Computed values

At the PBEsol level, tetragonal TiMnRu₂ [No. 123] shows a formation energy per atom of -0.3 eV/atom.
According to LDA, orthorhombic Ga₄Al₃N₃As₄ [No. 44] (remark: doubtful: it includes the strain energy of another functional's geometry) has a formation energy per atom of -0.5 eV/atom.
According to optPBE-vdW, Ti3Hf3C4 [P3m1] has a formation energy per atom of -0.8 eV/atom.
As measured, C22H14N2 (P21/c) at ambient pressure has a volume of 9.59 Å³/atom (293 K, diffraction). At the PET-MAD-S 1.6+D3(BJ) (machine-learned potential) level, monoclinic C₂₂H₁₄N₂ [No. 14] (pressure: 6 GPa) shows a volume per atom of 7 Å3/atom.
According to HSE06, monoclinic Rb₂LaSbTe₃S [No. 6] has a formation energy per atom of -1.2 eV/atom.
At the mBJ level, orthorhombic CsCdZn₃As₃ [No. 25] shows an onset of the high-absorption region (α ≥ 10/μm) of 2.303 eV, a reflectance at 589 nm of 34.35 %, an index of refraction at 589 nm of 3.809, an extinction coefficient at 589 nm of 0.283, an index of refraction at 193 nm of 0.931 and an extinction coefficient at 193 nm of 2.058.
According to PBEsol, rhombohedral BeCd₃Te₃S [No. 160] has a formation energy per atom of -0.4 eV/atom.
Experimentally, FeNi (P4/mmm) has a volume of 11.49 Å³/atom (diffraction). According to EAM (force field), FeNi [Pmma] has a volume per atom of 11 Å3/atom.